{"compound": "defect chalcopyrite mercury gallium sulfide", "experimental value": "volume 22.21 Å³/atom (diffraction)", "method": "r²SCAN", "volume [Å³ per atom]": 22.9}
{"compound": "Cs2BiBr6", "space_group": "Fm-3m, no. 225", "method": "r²SCAN+rVV10", "volume [Å³ per atom]": 35.7}